First-principles data

At the r²SCAN level, orthorhombic ordered Mg0.5Zn0.5Te (Pmn2_1, orthorhombic) (+3% [100] uniaxial strain) shows an average volume per atom of 31.4 Å^3/atom.
According to HSE, tetragonal K2NaLaF6 (I4/m, tetragonal) has a calculated smallest direct gap of 8.339 eV.
At the MACE-MPA-0 (machine-learned potential) level, orthorhombic Y4SnPTe2 (Imma, orthorhombic) (C2/m ordering, 46% unlike pairs) shows a heat of formation of -1.32 eV/atom.
According to r²SCAN, hexagonal Au2InGa2 (P6_3/mmc, hexagonal) (+3% [0001] uniaxial strain) has a mean lateral strain ε_lat of -0.942 %.
At the r²SCAN level, Sc2TaNbO8 (Pnc2) shows an electron effective mass of 1.58 mₑ.
According to MACE-MPA-0 (machine-learned potential), orthorhombic Ni4VSi3 (Cmm2, orthorhombic) (remark: without LO-TO splitting) has a highest optical phonon frequency at Γ of 334 1/cm.
At the Stillinger-Weber (force field) level, HgCdSeTe (Fmm2) shows an isotropic shear modulus μ (Hill approximation) of 20.08 GPa, an E_VRH of 52.74 GPa, a maximum zone-centre phonon frequency ω_max of the modelled cell of 232.1 1/cm, an energy relative to the ordered P-4m2 structure of -1.967 meV per atom, a Voigt-Reuss-Hill Poisson ratio ν_VRH of 0.313 and a longitudinal sound velocity v_l (polycrystalline) of 3.246 km s⁻¹.
At the HISS level, Ti2Nb2MoNi (P4mm) (-3% biaxial strain in the (110) plane) shows a calculated E_g of 0.00 eV.
According to r²SCAN, monoclinic YInTa2O8 (P2, monoclinic) has an average volume per atom of 12.5 Å^3/atom.
At the r²SCAN level, orthorhombic ordered Ta1.5Nb1.5Pt (Pmm2, orthorhombic) shows a heat of formation of -0.46 eV/atom.
At the EAM (force field) level, Mo2Cu3Ni3 (P-6m2) (+3.6% shear strain between [0001] and [11-20]) (remark: doubtful: the cells may differ in a second way, such as a distortion that only some of them made, so their differences needn't come from the stated change) shows a strain energy of -6.319 meV per atom and a σ_shear of -0.704 GPa.
At the AM05 level, D019 WCo3 (P6_3/mmc, hexagonal) shows a DOS near E_F (about ±0.2 eV) of 0.768 states/eV per atom, a spin polarisation near the Fermi level of -5.62 % and a largest atomic spin magnetic moment of 0.342 Bohr magnetons.
According to r²SCAN, tetragonal Sr2CuO2Cl2 (I4/mmm, tetragonal) has an average volume per atom of 17.7 Å^3/atom. Experimentally, it has a volume of 17.63 Å³/atom (diffraction).
According to TASK, rhombohedral W6Os7 (R-3m, rhombohedral) has a DOS near E_F (about ±0.4 eV) of 0.756 states/eV per atom.
At the N12 level, rhombohedral HgZn3S3Te (R3m, rhombohedral) (-1.6% isotropic strain within the (0001) plane) shows a strain energy of 4.487 meV per atom and an average in-plane stress (tensile positive) of -1.804 GPa.
According to HSE, orthorhombic La2MgN3 (Immm, orthorhombic) has a heat of formation of -0.79 eV/atom.
At the r²SCAN level, monoclinic ZnTiGeO5 (C2/c, monoclinic) shows an average volume per atom of 12.1 Å^3/atom.
According to rev-vdW-DF2, rhombohedral IrTe6Cl3 (R-3c, rhombohedral) has a calculated smallest direct gap of 1.246 eV.
At the DFT-LDA level, cubic PbIn2O4 (Fd-3m, cubic) shows a heat of formation of -1.75 eV/atom.
According to MACE-MPA-0 (machine-learned potential), hexagonal Mg2Ga2O5 (P6_3/mmc, hexagonal) has a lowest zone-centre optic mode frequency (negative when imaginary) of 43.43 1/cm.
According to MS-B86bl, Mg2CoPN4 (I-42m) has a total magnetic moment per atom of 0.00 μB/atom.
According to rSCAN, ZrPtS4 (P2/m) (+0.5% uniaxial strain along [001]) (remark: doubtful) has a harmonic average of the effective mass of holes over crystal directions of 0.652 mₑ.
According to r²SCAN, CaC4O4 (I41/amd) (+1.6% uniaxial strain along [100]) (remark: doubtful) has a harmonic average of the effective mass of holes over crystal directions of 3.471 mₑ.
According to r²SCAN, cubic Nb6FePd (Pm-3, cubic) has a volumetric mass density of 8.937 g/cm^3, a mean NN distance of 2.599 Å, an a-axis lattice constant of 5.114 Å and a mean bond length between the Pd site and its 12 nearest neighbours of 2.869 Å.
According to GGA-PBEsol, triclinic TaVS5 (P-1, triclinic) has a heat of formation of -0.74 eV/atom.
At the r²SCAN level, rhombohedral Sc4RhPt2Ga (R-3m, rhombohedral) shows a DOS near E_F (about ±0.2 eV) of 0.497 states/eV per atom.
At the rev-vdW-DF2 level, trigonal Zn2Al2S2Se3 (P-3m1, trigonal) shows an average volume per atom of 21.4 Å^3/atom.
At the r²SCAN level, cubic Pt7Sb (Fm-3m, cubic) shows an average volume per atom of 15.9 Å^3/atom.
At the M05 level, monoclinic KMgSbBr2Cl4 (C2, monoclinic) shows a calculated smallest direct gap of 5.118 eV.
According to HISS, triclinic C6H4F8N2O6 (P-1, triclinic) (P = 0.5 GPa) has a calculated smallest direct gap of 7.348 eV.
According to mBEEF, orthorhombic C8H4Cr2O8P2 (Cmce, orthorhombic) (remark: doubtful) has a harmonic average of the effective mass of holes over crystal directions of 5.827 mₑ.
According to r2SCAN0, FrK2AgAu2Sb2 (C2/m) has a calculated smallest direct gap of 2.168 eV and a median of the energy distribution of optical transitions of 4.336 eV.